First-principles data

Al3InS4Se2 in Cm, no. 8 by PBEsol => Hill-averaged shear modulus G_H 16.20 GPa, polycrystalline Young's modulus (Hill) 40.11 GPa, highest zone-center phonon frequency of the computed cell 477.5 cm-1, ΔH_mix relative to In2S2Se (I41md) and Al2S2Se (I41md) -2.514 meV per atom, polycrystalline Poisson's ratio ν (Hill average) 0.238, polycrystalline P-wave velocity 3.874 km s⁻¹
cubic perovskite SrFeO3 in Pm-3m, +4.5% uniaxial strain along [001] by PBEsol (remark: without LO-TO splitting) => highest Γ-point phonon frequency 555 cm-1; vs experimental value: unstrained SrFeO3 (cubic perovskite, Pm-3m): highest zone-centre phonon 559 cm⁻¹ (300 K, far-infrared ellipsometry)
AlB2As3 in Imm2, no. 44 by PBEsol+D3(BJ) => volume per atom 16.0 Å³ per atom
La4P3Sb in Cmmm by HSE06 => formation energy -1.69 eV atom⁻¹
ZrTiAg in P4/nmm, no. 129 by LDA => DOS within ~0.2 eV of E_F 0.691 states/eV per atom
Ga5NP4 in I-4, no. 82, at the lattice parameters of Al5NP4 by RS-DDH => calculated VBM–CBM gap 2.22 eV
Hf2SiGeO8 in I-4m2, no. 119 by r2SCAN => formation energy -3.12 eV atom⁻¹
Mg2Au2Al in C2/m, no. 12 by HSE06 => volume per atom 18.9 Å³ per atom
TaFePtPd in I-4m2, no. 119, +1% equibiaxial strain in (001) by EAM (force field) (remark: doubtful: it relaxed to a cell whose proportions differ from the given one's by over 8%) => volume per atom 14.7 Å³ per atom
TaNb2Se6H3 in Cm, no. 8 by HSE06+D3(BJ) => lowest zone-center optical phonon frequency (negative if imaginary) 129.9 cm-1
AuSn2Bi3 in Cc, no. 9 by HISS => calculated VBM–CBM gap 0.00 eV
thortveitite-type YDS, +0.75% equibiaxial strain in (100) by M05-2X => calculated smallest valence-to-conduction band gap at the same k-point 9.555 eV
Cd4BeS4Se in R3m, no. 160 by PBEsol (remark: without LO-TO splitting) => highest Γ-point phonon frequency 605 cm-1
RbSnH2 in C2, no. 5, at the lattice parameters of RbGeH2 by PBEsol (remark: without LO-TO splitting) => highest Γ-point phonon frequency 1582 cm-1
germanium monoselenide in Cmcm, no. 63 by N12-SX => calculated VBM–CBM gap 0.00 eV; vs experimental value: GeSe (orthorhombic, Pnma): band gap 1.16 eV
FrKF2 in R-3m, no. 166, -2.4% equibiaxial strain in (0001) by r2SCAN => lowest zone-center optical phonon frequency (negative if imaginary) 67.25 cm-1, one-third of the trace of the high-frequency dielectric tensor 2.301, orientationally averaged refractive index in the long-wavelength limit 1.517, birefringence n_∥ − n_⊥ relative to the optic axis -0.036